Computed values

Calculations on TaW2MoS8 (space group P-6m2) ((0001) biaxial strain, ε = -1%) with GFN1-xTB (tight binding) yield an average DOS within approximately ±0.4 eV of the Fermi level of 0.241 states/eV per atom, an E_strain of 2.285 meV/atom and a ⟨σ∥⟩ (tension positive) of -2.222 GPa.
Calculations on Pd2GeBi (space group Cm) (uniaxial strain ∥ [100]: +0.5%) with PET-MAD-S 1.6 (machine-learned potential) yield an average volume per atom of 19.5 Å^3/atom.
With r²SCANh, we obtain for CaSrTi2O6 (space group Pmm2) (uniaxial strain ∥ [100]: +0.75%) a calculated bandgap energy of 3.28 eV.
With PBE, we obtain for BaAl2HfO6 (space group R32) (remark: doubtful: it includes the strain energy of another functional's geometry) a formation enthalpy of -2.85 eV/atom.
Calculations on MgZnO2 (space group P3m1) (+2% biaxial strain in the (0001) plane, other dimensions held) with LAK yield a calculated bandgap energy of 2.35 eV. In experiments on MgZnO2 (alloy, P63mc), the band gap is 4.5 eV (film).
With PBEsol, we obtain for GeSi4C5 (space group I-4m2) (uniaxial strain ∥ [110]: -2.4%) an effective mass of electrons of 0.30 m_e.
Calculations on WMo2S6 (space group Cm) (+3% biaxial (001) strain at constant perpendicular cell length) with PBE0@PBE yield a calculated bandgap energy of 1.58 eV.
Calculations on TiWCu3Ni3 (space group Pmm2) with PBE yield an average volume per atom of 12.7 Å^3/atom.